Simulation summary

At the evGW@r2SCAN level, InScSe2 (P63/mmc, no. 194) (+1% (0001) biaxial strain) shows a calculated energy gap of 0.67 eV.
According to LDA, BaIr (P63/mmc, no. 194) has a cell volume per atom of 28.5 Å^3/atom.
At the PET-OMAD-S (machine-learned potential) level, RuRhPtAl3 (Amm2) (-3% biaxial strain in the (001) plane) shows a cell volume per atom of 12.9 Å^3/atom.
At the SevenNet-0 (machine-learned potential) level, CsTaOBr4 (C2) shows a cell volume per atom of 33.0 Å^3/atom.
According to PET-OMat-S (machine-learned potential), Co2Si2V (I4/mmm, no. 139) (remark: without LO-TO splitting) has a highest optical phonon frequency at Γ of 556 cm⁻¹.
According to LDA, AgRbS4Y2 (P-6m2, no. 187) has a cell volume per atom of 22.7 Å^3/atom.
According to r2SCAN, BaN2Si (I-42d, no. 122) (+0.8% (110) biaxial strain) has a unit cell dimension a of 5.522 Å, a unit-cell parameter c of 7.626 Å, a density of 5.527 g/cc, a mean nearest-neighbour distance of 2.013 Å, a distance from barium to the closest atom in its first coordination shell of 2.814 Å and a longest center-to-vertex distance in the Ba coordination polyhedron of 2.839 Å.
At the PBEsol level, NV6 (P-31m, no. 162) shows a DOS within ~0.2 eV of EF of 1.345 states/eV per atom.
According to MACE-MPA-0+D3(BJ) (machine-learned potential), SrRuTeO6 (P312) (-2.4% uniaxial strain along [0001], other dimensions held) has a strain energy of 2.578 meV per atom and a uniaxial stress (+ tensile, − compressive) of -2.450 GPa.
At the LDA level, SbScZr (P4/nmm, no. 129) (remark: doubtful: it includes the strain energy of another functional's geometry) shows an alloy formation enthalpy from the P4/nmm parent compounds Sc2Sb and Zr2Sb of 51.15 meV per atom.
At the r2SCAN level, emplectite BiCuS2 (under uniaxial strain of -1.6% in the [001] direction) shows a cell volume per atom of 21.9 Å^3/atom. Experiment gives unstrained BiCuS2 (Pnma) a volume of 21.85 Å³/atom (diffraction).
At the PBEsol level, K5AuO2S (P4/mmm) shows a bulk modulus B of 28 GPa.
According to r2SCAN+rVV10, ZrSn2SSe5 (P3m1) has a unit cell dimension a of 3.793 Å, a unit-cell parameter c of 18.53 Å, a density of 5.435 g/cc and a mean nearest-neighbour distance of 2.676 Å.
According to PET-OMAD-S (machine-learned potential), Ca2MgY (P4mm, no. 99) has a ΔEf of 0.00 eV atom⁻¹.
At the B3LYP level, boron nitride (BN) (Fmm2, no. 42) (sheared by +4.5% between the [001] and [100] axes) shows a calculated energy gap of 5.10 eV. Experiment gives unstrained BN (phase not stated) a band gap of 6.0 eV.
According to r2SCAN, CuNb2Sb3 (P-4m2, no. 115) (remark: without LO-TO splitting) has a highest optical phonon frequency at Γ of 223 cm⁻¹.